Within PBEsol+DMFT, Ba3FeO9Sn2 (space group P-3m1) (+1.6% uniaxial strain along [11-20]) is found to have a calculated bandgap energy of 0.00 eV.

Se3Si (space group P21/m) was studied in HSE06 hybrid DFT (remark: doubtful), where its calculated bandgap energy equals 0.52 eV.

Within DFT-LDA, AsAu2Cs4P (space group Amm2) (-1.6% uniaxial strain along [100]) is found to have a calculated bandgap energy of 0.79 eV.

O6Pb2RuTa (space group P4/mmm) (+2% biaxial strain in the (110) plane) was studied in HSE06 hybrid DFT, where its calculated bandgap energy equals 0.00 eV.

WTe2 (tungsten(IV) telluride) (space group P-6m2) was studied in HSEsol, where its calculated bandgap energy equals 1.29 eV. Experimentally, WTe2 (1T' monolayer, Pmn21) has a band gap of 0.06 eV (monolayer, film, ARPES).

Within HSE06 hybrid DFT, brownmillerite-type In2O5Sr2 (-0.5% uniaxial strain along [010]) is found to have a calculated bandgap energy of 2.35 eV.

Within TPSSh, NaLiZnS2 (space group P3m1) is found to have a calculated bandgap energy of 2.81 eV. Experimentally, NaLiZnS2 (alloy, P-3m1) has a band gap of 3.41 eV (UV-Vis transmission).

Ag4Sn (space group C2/m) was studied in HSE06 hybrid DFT, where its calculated bandgap energy equals 0.00 eV.

Within evGW@r2SCAN, BrGa2I (space group C2/m) (remark: doubtful) is found to have a calculated bandgap energy of 1.24 eV.

BaB2O4 (space group R3c) was studied in HSE06 hybrid DFT, where its calculated bandgap energy equals 6.61 eV. In experiments on it, the band gap is 6.2 eV (β).

Within r2SCAN meta-GGA, CSi5 (space group P2/m) (-1.5% biaxial strain in the (001) plane) is found to have a calculated bandgap energy of 0.00 eV.

Nb2Ti3V4 (space group P-3m1) (-1% biaxial strain in the (0001) plane) was studied in r2SCAN+SOC, where its calculated bandgap energy equals 0.00 eV.

Au3InSb2 (space group Cmcm) (+1% uniaxial strain along [100]) was studied in WC, where its calculated bandgap energy equals 0.00 eV.

Within r2SCAN meta-GGA, Al3As7Ga3In (space group R3m) (-2.25% biaxial strain in the (0001) plane, other dimensions held) is found to have a calculated bandgap energy of 1.03 eV.

CuInO (space group P21/m) (at 3 GPa) was studied in MS1, where its calculated bandgap energy equals 0.00 eV.

Within vdW-DF-cx, Cl2F2KMn (space group P4/mmm) is found to have a calculated bandgap energy of 0.00 eV.

Within HSE06 hybrid DFT, chalcopyrite magnesium silicon arsenide is found to have a calculated bandgap energy of 1.84 eV. Measurements on it find a band gap of 1.83 eV.

HgTe3Zn2 (space group P1) (+1.2% uniaxial strain along [001]) was studied in r2SCANh, where its calculated bandgap energy equals 0.88 eV.

C3Lu2Mo2 (space group C2/m) (+0.75% biaxial strain in the (001) plane) was studied in r2SCAN meta-GGA, where its calculated bandgap energy equals 0.00 eV.

Br2O4Pb2SnTe (space group Amm2) was studied in r2SCANh, where its calculated bandgap energy equals 2.32 eV.

Within DFT (PBEsol), Co2MnPb (space group Fm-3m) (+1.5% uniaxial strain along [001], other dimensions held) is found to have a calculated bandgap energy of 0.00 eV.

BiIn2S4 (space group Imma) (+1.5% uniaxial strain along [010]) was studied in MS-PBEl, where its calculated bandgap energy equals 0.00 eV.

Hg4Te7Zn3 (space group R3m) (R3m order with 14% unlike pairs) was studied in DFT (PBEsol), where its calculated bandgap energy equals 0.00 eV.

GaHfSb2Zr5 (space group Amm2) (-1% biaxial strain in the (001) plane) was studied in HSE06 hybrid DFT, where its calculated bandgap energy equals 0.00 eV.